ordered Mg0.5Zn0.5O (I4_1/amd)
functional: r2SCAN meta-GGA
lattice constant a: 4.228 Å
lattice constant c: 8.517 Å
density: 5.309 g/cm³
mean distance to the nearest neighbour: 2.096 Å
shortest distance from O to its first shell of neighbours: 2.090 Å
longest distance from O to its first shell of neighbours: 2.169 Å

InB3P2As2 (Amm2)
functional: DFT (PBEsol)
lattice constant a: 3.487 Å
lattice constant b: 7.132 Å
lattice constant c: 10.22 Å
density: 4.690 g/cm³
mean distance to the nearest neighbour: 2.087 Å

antiperovskite Mn3ZnN (Pm-3m)
functional: r2SCAN meta-GGA
remark: doubtful: two programs disagree under PBEsol
lattice constant a: 3.952 Å
density: 6.567 g/cm³
mean distance to the nearest neighbour: 2.140 Å
observed: a = 3.902 Å (diffraction)

Y3PS2 (P-3m1)
functional: r2SCAN meta-GGA
lattice constant a: 3.951 Å
lattice constant c: 9.646 Å
density: 4.606 g/cm³
mean distance to the nearest neighbour: 2.772 Å
mean distance from P to its 6 nearest neighbours: 2.769 Å